formula	space group	case	functional	remark	mean atomic volume [Å^3/atom]	measured
Cd3ZnS3Te	P3m1	-1% uniaxial strain along [11-20]	N12	-	25.5	-
Co5NiPt4	P3m1, trigonal	-	EAM (force field)	-	12.6	-
Cd5HgO6	C2/m	+0.8% biaxial strain in the (001) plane	optB88-vdW	-	13.6	-
Cd5Se6Sr	C2/m, monoclinic	-	HSE06	-	24.3	-
Bi2Hf6Zn	P-62m, hexagonal	-	HSE06	-	22.0	-
HgZn5S5Se	P3m1	-	WC	-	20.7	-
C14H12O8S4	P-1, triclinic	+2.4% [100] uniaxial strain	r²SCAN+D3(BJ)	-	11.1	unstrained C14H12O8S4 (P-1): volume = 11.43 Å³/atom (100 K, diffraction)
C54 titanium digermanide	-	+3% [100] uniaxial strain	r²SCAN+rVV10	-	16.0	unstrained TiGe2 (Fddd): volume = 15.97 Å³/atom (diffraction)
TiW	P4_2/mmc, tetragonal	-	MACE-MPA-0 (machine-learned potential)	-	16.1	-
Mg2O3V	Immm, orthorhombic	+1% [010] uniaxial strain	PBEsol	-	9.4	-
BaO8Sc4Sr	P-31m, trigonal	-	LDA	-	15.8	-
Lu4FeCd3	P4/mmm	-	r²SCAN	-	22.2	-
manganese disulfide	P-3m1, trigonal	-	r²SCAN+rVV10	-	18.3	MnS2 (Pa-3): volume = 18.76 Å³/atom (diffraction)
cesium tetrachloromanganate(II)	I4/mmm, tetragonal	-	LDA	not the ground state	28.6	-
ZrMo2SnS8	P2/m	at 4 GPa	rev-vdW-DF2	-	18.5	-
KPtO6I	P312	-	PBEsol	-	15.6	-